DFT results

Task: estimate the HSE06 result for triclinic C10H16N2O8Pd (space group P1) (pressure: 0.5 GPa).
Answer: calculated smallest valence-to-conduction band gap at the same k-point 4.385 eV

Task: estimate the rev-vdW-DF2 result for orthorhombic TaCoSe5 (space group Cmcm).
Answer: DOS within ~0.4 eV of EF 0.672 states/eV per atom

Q: What does LDA give for trigonal FeCoRuGe (space group P3m1) (P3m1 ordering, 67% unlike pairs)?
A: The magnetization M is 1.10 μ_B/atom.
Experiment gives FeCoRuGe (F-43m) a saturation moment per atom of 1.25 μB (5 K, isothermal magnetisation).

Task: estimate the HSE06 result for orthorhombic MgCd3Se2Te2 (space group Cmm2).
Answer: optical absorption threshold at 10 per micron 3.140 eV, R at 589 nm 22.89 %, RI at 589 nm 2.813, RI at 193 nm 1.794 and extinction coefficient k at 193 nm 1.665

Q: What does HISS give for monoclinic FeSi2 (space group C2/m)?
A: The cell volume per atom is 11.6 Å3/atom.
Measurements on FeSi2 (P4/mmm) find a volume of 12.88 Å³/atom (diffraction).

Task: estimate the r²SCANh result for triclinic C8H8O2Se2 (space group P-1).
Answer: calculated smallest valence-to-conduction band gap at the same k-point 1.806 eV

Task: estimate the GW (G₀W₀@PBE) result for cubic NaSrHfNbO6 (space group F-43m).
Answer: calculated band gap 3.85 eV

Task: estimate the r2SCAN result for tetragonal Pu2Au2In (space group P4/mbm) (remark: not the ground state).
Answer: cell volume per atom 24.9 Å3/atom

Q: What does WC give for TlNiAlF6 (space group P312)?
A: The magnetization M is 0.22 μ_B/atom.

Q: What does PET-MAD-S 1.6 (machine-learned potential) give for tetragonal LaZnGa3 (space group I-4m2) ([100], [001] shear strain component = +5.4%)?
A: The ΔE vs. the undeformed cell is 7.602 meV atom⁻¹ and the τ is 2.211 GPa.

Q: What does HSE06+D3 give for rhombohedral La2SnBr2 (space group R-3m) (using the La2SnI2 cell parameters)?
A: The calculated band gap is 0.72 eV.

Q: What does SevenNet-0 (machine-learned potential) give for tetragonal CsClF (space group I4/mmm) (remark: without LO-TO splitting)?
A: The top zone-centre optical mode is 370 cm^-1.

Task: estimate the r2SCAN result for orthorhombic Ca2Ga2O5 (space group Ima2) (ε_biax = +2% in the (001) plane).
Answer: cell volume per atom 12.5 Å3/atom

Task: estimate the HSE06 result for orthorhombic ordered Sn0.6Si0.4 (space group Imma) (remark: doubtful: it includes the strain energy of another functional's geometry).
Answer: enthalpy of formation 0.15 eV per atom

Task: estimate the Hartree-Fock result for tetragonal YbFCl (space group P4/nmm) (pressure: 12 GPa) (remark: 4f levels left out).
Answer: median ħω of optical transitions 20.66 eV

Task: estimate the PBEsol result for orthorhombic CaLaGaSn (space group Amm2).
Answer: cell volume per atom 28.4 Å3/atom

Task: estimate the r2SCAN result for orthorhombic TaCoGa2 (space group Cmcm) (remark: doubtful: two programs disagree under PBEsol).
Answer: lattice constant c 6.230 Å

Q: What does mBEEF give for tetragonal Ga5N2P2Sb (space group I-4m2) (remark: doubtful: it includes the strain energy of another functional's geometry)?
A: The enthalpy of formation is -0.14 eV per atom.

Task: estimate the PBEsol result for monoclinic LiCdInSe3 (space group Cm) (ε_biax = +3% in the (010) plane).
Answer: ΔE vs. the undeformed cell 9.058 meV atom⁻¹ and mean in-plane stress (negative in compression) 1.798 GPa

Task: estimate the r²SCAN+rVV10 result for trigonal W2Mo2SeTe7 (space group P3m1).
Answer: calculated band gap 0.51 eV

Task: estimate the r2SCAN result for YRu4Pb6 (space group I-42m).
Answer: theoretical density 11.51 g/cm³, average nearest-neighbor distance 2.737 Å, a-axis length 7.047 Å, lattice constant c 10.09 Å and ⟨dNN⟩ (Pb site, 4-fold coordination) 2.758 Å

Q: What does r²SCAN0 give for layered perovskite Rb2MnF4?
A: The calculated band gap is 5.25 eV.

Q: What does rMS-RPBEl give for BaNiO3-type BaTiSe3 (under uniaxial strain of +1% in the [0001] direction)?
A: The cell volume per atom is 27.2 Å3/atom.

Q: What does HSE06+D3(BJ) give for triclinic C4Br4S3 (space group P-1)?
A: The calculated smallest valence-to-conduction band gap at the same k-point is 2.609 eV, the hole conductivity effective mass (directional harmonic mean) is 2.803 mₑ, the G_VRH is 4.92 GPa, the E_Hill is 12.77 GPa and the Poisson's ratio (Hill) is 0.298.

Task: estimate the PET-OMat-S (machine-learned potential) result for La2Cu2AlGa5 (space group Amm2).
Answer: cell volume per atom 19.5 Å3/atom

Task: estimate the r2SCAN result for orthorhombic Y2Au3Si (space group Pmm2) (ε_biax = +1% in the (100) plane).
Answer: cell volume per atom 21.2 Å3/atom

Task: estimate the PET-OMAD-S (machine-learned potential) result for orthorhombic SrZrO3 (space group Cmcm) ([100], [001] shear strain component = +3.6%).
Answer: ΔE vs. the undeformed cell 4.433 meV atom⁻¹ and τ 2.880 GPa

Task: estimate the LAK result for SrCrF4 (space group I4/mcm) (spins ferromagnetic).
Answer: magnetization M 0.67 μ_B/atom

Q: What does MACE-MPA-0 (machine-learned potential) give for trigonal Pb5CdSe3Te3 (space group P3m1)?
A: The enthalpy of formation is -0.47 eV per atom.

Task: estimate the CAM-B3LYP+SOC result for SnHg3S4 (space group P-43m) (+2% biaxial strain in the (001) plane).
Answer: calculated smallest valence-to-conduction band gap at the same k-point 4.096 eV

Q: What does RPA@r²SCAN give for hexagonal CdLi5 (space group P-62m) (remark: doubtful: it includes the strain energy of another functional's geometry)?
A: The enthalpy of formation is -0.09 eV per atom.

Task: estimate the PBE0 result for orthorhombic Ag2CaSiS4 (space group Pmn21).
Answer: calculated band gap 3.70 eV